{"formula": "Ba4GeP", "sg": "P4/mmm", "xc": "PET-MAD-S 1.6 (machine-learned potential)", "elastic constant C44 [GPa]": 8.62, "Poisson's ratio (Hill average)": 0.311, "longitudinal speed of sound in a polycrystal [km/s]": 3.169, "transverse speed of sound in a polycrystal [km/s]": 1.658, "elastic Debye temperature [K]": 161.6}
{"formula": "TiSi2-type Al2Ru", "xc": "evGW0@r2SCAN", "theoretical smallest direct gap [eV]": 1.563}
{"formula": "K2AgI2Br", "sg": "Immm", "xc": "PBEsol+D3(BJ)", "hole mass (harmonic mean over directions) [m_e]": 0.810}
{"formula": "Al3Ga2O8", "sg": "C2/m", "case": "+2% biaxial strain parallel to (010)", "xc": "r²SCAN", "volume [Å³/atom]": 10.0}
{"formula": "ZnSrBaAsSb", "sg": "Pm", "xc": "rev-vdW-DF2", "remark": "doubtful: the gap is so narrow that the bands may be inverted", "hole mass (harmonic mean over directions) [m_e]": 0.130}
{"formula": "Cd2Pb2SSe3", "sg": "Pm", "xc": "optPBE-vdW", "formation energy [eV/atom]": -0.57}
{"formula": "CuRu2Mo", "sg": "I4/mmm", "xc": "LDA", "volume [Å³/atom]": 13.2}
{"formula": "M'-YTaO4", "sg": "P2/c", "case": "+1% biaxial strain in the (100) plane", "xc": "r²SCAN", "volume [Å³/atom]": 12.4, "experiment": "unstrained YTaO4 (P2/c): volume = 12.25 Å³/atom (diffraction)"}
{"formula": "SiC", "sg": "Imm2", "case": "at 4 gigapascals", "xc": "B3LYP", "theoretical band gap [eV]": 1.76, "experiment": "SiC (4H, P63mc) at ambient pressure: band gap = 3.3 eV"}
{"formula": "LiY4Zn2Al", "sg": "R-3m", "xc": "r2SCAN+D3(BJ)", "density of states within about 0.2 eV of the Fermi level [states/eV per atom]": 0.933}
{"formula": "CaIrSn", "sg": "P4/nmm", "case": "+3% biaxial strain in the (001) plane, other dimensions held", "xc": "r²SCAN", "density of states within about 0.2 eV of the Fermi level [states/eV per atom]": 0.537, "energy relative to the unstrained cell [meV/atom]": 23.77, "mean in-plane stress, positive in tension [GPa]": 5.036}
{"formula": "MgZn3S2Te2", "sg": "C2", "case": "+0.8% uniaxial strain along [100]", "xc": "PBEsol", "volume [Å³/atom]": 24.2}
{"formula": "TiHfMg2O6", "sg": "R3", "case": "uniaxial [0001] strain of +1.5%, laterally clamped", "xc": "HISS", "theoretical smallest direct gap [eV]": 6.308}
{"formula": "CdZnSeTe", "sg": "Pmm2", "case": "+3% biaxial strain in the (001) plane", "xc": "Stillinger-Weber (force field)", "energy relative to the unstrained cell [meV/atom]": 11.32, "mean in-plane stress, positive in tension [GPa]": 2.140}
{"formula": "Bi2BaO6", "sg": "P-31m", "xc": "r²SCAN", "theoretical band gap [eV]": 1.92, "experiment": "optical gap = 1.93 eV (diffuse reflectance)"}
{"formula": "beta-CuCNS", "sg": "P63mc", "case": "strained +5.4% in shear between [0001] and [1-100]", "xc": "HSE06", "theoretical band gap [eV]": 3.25, "experiment": "unstrained CuCNS (P63mc): band gap = 3.6 eV"}